EAM (force field) gives alpha-Mg (+0.5% biaxial strain in the (0001) plane) a lowest zone-centre optic mode frequency (negative when imaginary) of 113.3 cm⁻¹.
PBEsol predicts that zincblende AlAs (F-43m) (at 2 GPa) has a hole effective mass (harmonic mean over directions) of 0.239 m_0, a Hill-averaged shear modulus G$_H$ of 39.72 GPa, an aggregate Young's modulus Y (VRH) of 102.4 GPa, an elastic modulus C$_{11}$ of 116.0 GPa and an elastic modulus C$_{12}$ of 63.11 GPa. Measurements on AlAs (F-43m) at ambient pressure find a shear modulus of 44 GPa and a Young's modulus of 116 GPa. Measurements on AlAs (zinc blende, F-43m) at ambient pressure find a C11 of 119.3 GPa (300 K). Measurements on AlAs (zincblende, F-43m) at ambient pressure find a C12 of 57.5 GPa.
PBEsol predicts that wurtzite CGe (+1% biaxial strain in the (0001) plane) has an out-of-plane strain normal to (0001) of -0.230 %.
PBEsol gives CdO (Fm-3m) (at 2 GPa) a mean atomic volume of 12.7 Å³/atom. Experiment gives CdO (Fm-3m) at ambient pressure a volume of 12.94 Å³/atom (diffraction).
PET-OMAD-S (machine-learned potential) predicts that wurtzite AsIn (P6$_3$mc) has a mean atomic volume of 28.3 Å³/atom. Experimentally, AsIn (F-43m) has a volume of 27.79 Å³/atom (diffraction).
PBE predicts that Sn2ZnO3 (P-3m1) has a near-Fermi-level density of states (DOS, window half-width ≈ 0.2 eV) of 0.153 states/eV per atom.
PBEsol+D3 predicts that HgNa$_2$S$_2$ (I4/mmm) (remark: doubtful) has a hole effective mass (harmonic mean over directions) of 1.094 m_0.
PET-OMAD-S (machine-learned potential) predicts that Al$_4$AsP$_3$ (P-43m) has a Hill-averaged shear modulus G$_H$ of 40.53 GPa, an aggregate Young's modulus Y (VRH) of 103.7 GPa, a highest phonon frequency at q = 0 for the cell used in the calculation of 419.9 cm⁻¹, an enthalpy of mixing ΔH$_{mix}$ from the F-43m end members AlAs and AlP of 4.045 meV atom⁻¹, a Poisson's ratio from the Hill-averaged bulk and shear moduli of 0.280 and a Vickers hardness (empirical model) of 6.119 GPa.
LDA predicts that Al$_3$As$_4$In (P-43m) has a mean atomic volume of 23.5 Å³/atom.
PBE gives AlB2-type B$_2$Zr (P6/mmm) a bulk modulus B of 239 GPa. Experimentally, it has a bulk modulus of 215 GPa (AlB2 type).
PET-MAD-S 1.6 (machine-learned potential) predicts that 3C-CSi (+1% uniaxial strain along [110]) has a mean atomic volume of 10.4 Å³/atom. Measurements on unstrained CSi (F-43m) find a volume of 10.35 Å³/atom (diffraction).
LDA predicts that SeZn (Fm-3m) has a mean atomic volume of 17.6 Å³/atom. Measurements on SeZn (F-43m) find a volume of 22.76 Å³/atom (diffraction).